trigonal TiPtS2Se2 (space group P3m1, trigonal) by PBE+D3(BJ) → volume 20 Å³/atom
tetragonal SiWO5 (space group I4mm, tetragonal), at 3 gigapascals by PET-OMat-S (machine-learned potential) → volume 15 Å³/atom
monoclinic SiGe (space group Pm, monoclinic) by PET-OMat-S (machine-learned potential) → volume 22 Å³/atom
trigonal Ga2InN2Sb (space group P3m1, trigonal) by DFT (LDA) → volume 17 Å³/atom
rhombohedral GST124 (space group R-3m, rhombohedral), (0001) in-plane biaxial strain of -0.5% by MACE-MPA-0 (machine-learned potential) → volume 30 Å³/atom
tetragonal Cu2HgSnSe4 (space group I-4, tetragonal), (001) in-plane biaxial strain of -1% by PBEsol+D3(BJ) → volume 24 Å³/atom [experimental value: unstrained Cu2HgSnSe4 (I-42m): volume = 24.25 Å³/atom (diffraction)]
cubic CuHg3 (space group Fm-3m, cubic) by DFT-PBEsol → volume 19 Å³/atom
tetragonal CaZrO2I2 (space group P4mm, tetragonal) by PBE+D3(BJ) → volume 22 Å³/atom
B1 lithium bromide, at 3 gigapascals by DFT (r2SCAN) → volume 19 Å³/atom [experimental value: LiBr (Fm-3m) at ambient pressure: volume = 20.81 Å³/atom (diffraction)]
orthorhombic AuBiNb2O6 (space group Pmm2, orthorhombic), (100) in-plane biaxial strain of -3% by DFT-PBEsol → volume 12 Å³/atom
hexagonal LiAuTe (space group P63/mmc, hexagonal) by DFT-PBEsol → volume 23 Å³/atom
Al2NP (space group P3m1), -2.4% biaxial strain in the (0001) plane by PET-OMat-S (machine-learned potential) → volume 15 Å³/atom
orthorhombic VPbO4 (space group Cmmm, orthorhombic) by PET-OMat-S (machine-learned potential) (remark: not the ground state) → volume 12 Å³/atom
tetragonal Ba2ZrSnSe6 (space group P4/mmm, tetragonal) by MACE-MPA-0 (machine-learned potential) → volume 30 Å³/atom
tetragonal Mn3S2Se (space group I-4m2, tetragonal), collinear AFM, moments changing sign from one (100) plane to the next by DFT-PBEsol → volume 20 Å³/atom
monoclinic Pb4SSeTe2 (space group C2/m, monoclinic) by DFT (LDA) → volume 29 Å³/atom
monoclinic YCN (space group C2/m, monoclinic) by DFT-PBEsol → volume 14 Å³/atom
tetragonal PdAuAg6 (space group P4/mmm, tetragonal), uniaxial [001] strain of -1% by EAM (force field) → volume 17 Å³/atom
NaLaTi2O6 (space group Imm2) by DFT-PBE → volume 12 Å³/atom
monoclinic NbPt2Te6 (space group C2/m, monoclinic) by PET-OMat-S (machine-learned potential) → volume 27 Å³/atom
L12 Pt3Sn, at 4 gigapascals by DFT-PBE → volume 16 Å³/atom [experimental value: Pt3Sn (Pm-3m) at ambient pressure: volume = 16.00 Å³/atom (diffraction)]
cubic LaPtCdCu (space group F-43m, cubic) by DFT-PBEsol → volume 20 Å³/atom
rhombohedral TaCu (space group R-3m, rhombohedral) by revPBE → volume 16 Å³/atom
monoclinic GeSiO4 (space group P21, monoclinic) by MACE-MPA-0+D3(BJ) (machine-learned potential) → volume 15 Å³/atom
Ga3P2As (space group Cc) by DFT-PBE → volume 22 Å³/atom
rhombohedral Al4C3 (space group R-3m) by DFT-PBE → volume 12 Å³/atom [experimental value: volume = 11.42 Å³/atom (diffraction)]
chalcopyrite copper indium diselenide by DFT-PBEsol → volume 24 Å³/atom [experimental value: volume = 24.30 Å³/atom (293 K, diffraction)]
cubic germanium monosulfide (space group Fm-3m, cubic), at 2.5 gigapascals by DFT (r2SCAN) → volume 19 Å³/atom [experimental value: GeS (Pnma) at ambient pressure: volume = 20.48 Å³/atom (diffraction)]
tetragonal KMgSb (space group P4/nmm, tetragonal), (001) in-plane biaxial strain of -3% by rSCAN → volume 31 Å³/atom [experimental value: unstrained KMgSb (P4/nmm): volume = 31.65 Å³/atom (diffraction)]
tetragonal BaHfSb2 (space group I4/mmm, tetragonal) by DFT-PBEsol → volume 31 Å³/atom
zinc(II) oxide by PET-MAD-S 1.6 (machine-learned potential) → volume 12 Å³/atom [experimental value: volume = 11.90 Å³/atom (293 K, diffraction)]
orthorhombic nickel monosilicide (space group Pmmn, orthorhombic) by PET-OMat-S (machine-learned potential) → volume 12 Å³/atom [experimental value: NiSi (Pnma): volume = 12.10 Å³/atom (diffraction)]